DFT results

r²SCAN predicts that BaCaMgTe3 (space group Cmcm) (under biaxial strain of +3% in the (100) plane) has a computed direct band gap of 2.146 eV.

HSE predicts that ordered In0.5Ga0.5As (space group Cm) (ε_biax = +1.5% in the (001) plane, all other strains zero) has a computed direct band gap of 0.491 eV. Experiment gives In0.5Ga0.5As (alloy, F-43m) a band gap of 0.72 eV (polycrystal, 300 K, direct, n = 5e16 to 2.5e18 cm-3, photoconductivity).

evGW0@r²SCAN predicts that Mg2SiO4 (magnesium orthosilicate) (space group P-3m1) (under biaxial strain of +1% in the (0001) plane) has a computed direct band gap of 7.967 eV. In the lab, unstrained Mg2SiO4 (forsterite, Pnma) shows a band gap of 8.4 eV (single crystal).

HISS predicts that BiO2 (bismuth dioxide) (space group C2/c) (+3% strain applied along the [001] axis) has a computed direct band gap of 3.096 eV, an E_strained − E_unstrained of 1.765 meV per atom and an axial stress under uniaxial loading (tensile positive) of 0.944 GPa. In the lab, unstrained BiO2 (C2/c) shows an optical gap of 2.0 eV (at an unstated temperature).